Computed values

rhombohedral FrSe2Y (R-3m), +1.6% strain along [11-20], no Poisson relaxation | r2SCAN (remark: without LO-TO splitting) | top optical phonon 198 cm-1
CaCuSi2 (P63/mmc) | PBEsol | lowest optical phonon at the zone centre (negative if imaginary) 71.42 cm⁻¹ | resistivity from phonons at 300 K (in the basal plane) 20.74 μΩ cm | resistivity from phonons at 300 K (along c) 20.86 μΩ cm | electron-phonon coupling constant λ 0.394 | electrons' mean free path at 300 K 8.848 nm
monoclinic Mg4N6NbTa (C2) | AM05 (remark: doubtful) | mean electronic relative permittivity 9.019 | long-wavelength refractive index (mean over directions) 3.003
SrCu2Al9 (P6/mmm) | r2SCAN | volume 18.2 Å³/atom
Y2Ga2AlN5 (R3m) | LC-ωPBE | calculated smallest direct gap 7.749 eV
AlInGa2As3Sb (Amm2), +4.5% biaxial strain in the (001) plane | LDA | energy relative to the unstrained cell 27.25 meV/atom | mean in-plane stress, positive in tension 3.655 GPa
tetragonal In3Sc (I4/mmm) | mBEEF | volume 22.8 Å³/atom; vs observed: In3Sc (Pm-3m): volume = 22.18 Å³/atom (diffraction)
tetragonal Ag2AuIn (P4/mmm), at the lattice parameters of AuInSn2 | r2SCAN (remark: doubtful) | mean Fermi velocity 8.702 10⁵ m/s
tetragonal BaBiIO2 (I4mm), under +6.75% shear between [100] and [001] | PBEsol (remark: without LO-TO splitting) | top optical phonon 398 cm-1
trigonal O8PdSrV2 (P-3) | r²SCAN+D3(BJ) | lowest optical phonon at the zone centre (negative if imaginary) 67.40 cm⁻¹ | mean electronic relative permittivity 5.437 | long-wavelength refractive index (mean over directions) 2.332 | birefringence (extraordinary less ordinary index) -0.224
Mg4Rh2SnGe (P-6m2) | r2SCAN | lattice constant a 4.404 Å | lattice constant c 8.723 Å | density 5.603 g/cm³ | mean distance to the nearest neighbour 2.705 Å
trigonal IO6SrTl (P312) | r²SCAN+D3(BJ)-ATM | static permittivity 11.1
orthorhombic Pt5Zr (Cmmm) | r2SCAN | volume 16.0 Å³/atom
In3Ga2AlP2As4 (P1) | DD-RSH-CAM | calculated band gap 1.46 eV
CHf2S MAX phase | revTPSS | calculated band gap 0.00 eV
Mg2CoCu3 (R-3m) | r²SCAN+rVV10 | energy of formation 0.06 eV/atom
B19 NbPt, under uniaxial strain of +1.6% in the [001] direction | r2SCAN | lattice constant a 4.600 Å | lattice constant b 2.780 Å | lattice constant c 5.112 Å | density 14.63 g/cm³ | mean distance to the nearest neighbour 2.780 Å | shortest distance from Pt to its first shell of neighbours 2.780 Å
tetragonal AuCuSi2Sr (I-4m2) | PBEsol | lowest optical phonon at the zone centre (negative if imaginary) 73.00 cm⁻¹ | resistivity from phonons at 300 K (in the basal plane) 15.11 μΩ cm | resistivity from phonons at 300 K (along c) 9.645 μΩ cm | electron-phonon coupling constant λ 0.333 | electrons' mean free path at 300 K 11.12 nm
rhombohedral Br6CsLi2Sc (R-3) | r2SCAN | energy of formation -2.02 eV/atom
monoclinic Ba4PPt (P2/m), (010)-plane biaxial strain: +1% | PBEsol | density of states within about 0.2 eV of the Fermi level 0.680 states/eV per atom | energy relative to the unstrained cell 0.820 meV/atom | mean in-plane stress, positive in tension 0.280 GPa
LiTi2As3 (P-4m2) | OFR2 | density of states within about 0.2 eV of the Fermi level 0.425 states/eV per atom
trigonal CsF6NaZr (P312) | PBEsol | transverse speed of sound in a polycrystal 1.575 km/s | elastic Debye temperature 190.9 K
NiO2 (P63mc), +1.5% biaxial strain in the (0001) plane | HSE06+D3 | calculated band gap 2.47 eV
rhombohedral As6In7P (R3m), under uniaxial strain of +1% in the [11-20] direction | r2SCAN | lowest optical phonon at the zone centre (negative if imaginary) 25.86 cm⁻¹